crystal, space group, expt., method, result
CsYCdTe3, Cmcm, -, hybrid DFT (HSE06), computed min. direct gap 2.31 eV
Ni3In7, Im-3m, "formation enthalpy -176.9 kJ/mol (298.15 K, experimental value quoted from Schmid)", DFT (r2SCAN), enthalpy of formation -0.18 eV per atom
K2PH2, Imm2, -, DFT (PBEsol), enthalpy of formation -0.25 eV per atom
Sc3SbS6, R3, -, r2SCAN+rVV10, enthalpy of formation -1.68 eV per atom
CsHgF, Pnma, -, hybrid DFT (HSE06), computed band gap 2.84 eV
SrCuScS3, Cmcm, "band gap 2.24 eV (powder, diffuse reflectance)", r2SCAN+rVV10, computed band gap 1.12 eV
K2CoO3, Cm, -, r2SCAN+rVV10, largest atom-resolved magnetic moment 2.74 Bohr magnetons; saturation magnetisation μ_0M_s 0.00 T; E(lowest non-FM order) − E(FM) -320.8 meV per magnetic atom
delafossite AgFeO2, R-3m, -, PBEsol+DMFT at 600 K, relative spectral weight of the magnetic ions at the poorer edge of that gap 6 %